First-principles data

| formula | space group | functional | result | measured |
|---|---|---|---|---|
| ZnMoO4 | P-1 | HSE06 | computed E_gap 5.10 eV | optical gap = 3.96 eV (roughly, as the cut-off of a 2 mm thickness, at an unstated temperature, by optical transmission, on a single crystal) |
| Ba2La3Si3O12F | P63/m | r2SCAN | density 5.18 g cm⁻³; E_hull (compound itself excluded from the hull) -4 meV per atom; cohesive energy per atom 6.63 eV per atom | - |